* Cs3Bi (space group Fm-3m), on the lattice of Cs3Sb: r2SCAN meta-GGA directionally averaged hole effective mass (harmonic mean) 0.738 m₀
* Ga3Ti2AlO9 (space group P-3m1): MACE-MPA-0 (machine-learned potential) lowest ω_opt(Γ) (< 0 if imaginary) -260.1 cm-1
* Ni3Ag3Sn2 (space group Pmm2): DFT (PBEsol) density of states within about 0.2 eV of the Fermi energy 0.588 states/eV per atom
* ordered Ba0.5Ca0.5Mg2As2 (space group P2/m), -2.4% (001) biaxial strain, out-of-plane dimension fixed: HSE06@PBE calculated minimum vertical band gap 1.823 eV
* calcite-type GaBO3 (space group R-3c): r2SCAN meta-GGA cell volume per atom 8.6 A^3/atom [expt.: volume 8.53 Å³/atom (100 K, diffraction)]
* AlVGe2 (space group R3m): DFT (PBEsol) cell parameter a 3.986 Å, c lattice constant 15.76 Å, ρ_calc 5.128 g/cm³, ⟨d_NN⟩ 2.492 Å, shortest V–X distance (X in the first shell) 2.487 Å, maximum distance from V to its first-shell neighbors 2.762 Å
* FeCoB (space group Ima2), (001)-plane biaxial strain: -0.75%: DFT-LDA degree of spin polarisation around E_F -28.42 %, maximum site-projected spin moment 1.708 Bohr magnetons, energy relative to the unstrained structure 1.451 meV/atom, average in-plane stress (tensile positive) -3.672 GPa
* B4N3P (space group P-43m): DFT (PBEsol) cell volume per atom 7.3 A^3/atom
* Ba2ScTaO6 (space group Fm-3m), on the lattice of Ba2GaTaO6: r2SCAN meta-GGA calculated energy gap 3.76 eV [expt.: unstrained Ba2ScTaO6 (Fm-3m): band gap 4.66 eV (powder, diffuse reflectance)]
* Ti2PtNiSi4 (space group Pm): PET-OMat-S (machine-learned potential) (remark: without LO-TO splitting) highest phonon wavenumber at q = 0 (without LO–TO splitting) 384 cm-1
* Cu2Sb-type MnAlGe (space group P4/nmm), -3% uniaxial strain along [001], other dimensions held: PET-OMat-S (machine-learned potential) energy relative to the unstrained structure 10.42 meV/atom, uniaxial stress σ (positive in tension) -7.694 GPa
* ordered AlP0.6As0.4 (space group I-4m2), -2.25% (110) biaxial strain, out-of-plane dimension fixed: r2SCAN meta-GGA static relative permittivity 9.5
* ordered Ga1.5Al0.5O3 (space group R3), ε = +1.5% along [0001], all other strain components zero: DFT (PBEsol) lowest ω_opt(Γ) (< 0 if imaginary) 159.2 cm-1, relative permittivity ε_r (electronic contribution, averaged over directions) 4.099, mean long-wavelength refractive index 2.025, birefringence (n_e − n_o) -0.016
* LaZn (space group Pm-3m), on the lattice of YZn: DFT (PBEsol) density of states within about 0.2 eV of the Fermi energy 0.886 states/eV per atom, Fermi velocity averaged over the Fermi surface 5.221 10⁵ m/s
* ferrous chloride (space group C2/m), ε = +1.5% along [010], all other strain components zero: rev-vdW-DF2 (remark: not the ground state) net spin moment 0.00 μB per atom [expt.: unstrained FeCl2 (R-3m): saturation moment per atom 1.467 μB (single crystal, in a saturating field, 4.2 K, saturation magnetisation above the metamagnetic transition)]
* Mn9Pd2Pb (space group Imm2): DFT (PBE) ΔH_f 0.16 eV atom⁻¹
* MoPt2-type VPt2 (space group Immm): r2SCAN meta-GGA (remark: without LO-TO splitting) highest phonon wavenumber at q = 0 (without LO–TO splitting) 230 cm-1
* LaGaAs (space group I-4m2), -2% biaxial strain in the (100) plane: DFT (PBEsol) c lattice constant 15.91 Å, ρ_calc 6.933 g/cm³, ⟨d_NN⟩ 2.696 Å, shortest As–X distance (X in the first shell) 2.442 Å, maximum distance from As to its first-shell neighbors 2.454 Å, ε_⊥ (normal to the (100) plane) 2.682 %
* ordered Cd0.5Zn0.5SnO3 (space group R3): MACE-MPA-0+D3(BJ) (machine-learned potential) ΔH_f -1.70 eV atom⁻¹
* rocksalt strontium selenide: PBE+D3(BJ) cell volume per atom 30.5 A^3/atom [expt.: volume 30.23 Å³/atom (diffraction)]
* SnSi3 (space group Fmm2), -0.75% biaxial strain in the (010) plane: DFT (PBE) energy relative to the unstrained structure 1.148 meV/atom, average in-plane stress (tensile positive) -0.974 GPa
* Ba2TiTaO6 (space group P4/mmm), +2.25% shear deformation between [100] and [001]: SevenNet-0 (machine-learned potential) energy relative to the unstrained structure 1.852 meV/atom, shearing stress (τ) 1.918 GPa
* RuNi2Si6 (space group P-3m1): MACE-MPA-0 (machine-learned potential) bulk elastic modulus 156 GPa
* calcium orthogermanate (space group P21/c): MACE-MPA-0 (machine-learned potential) bulk elastic modulus 71 GPa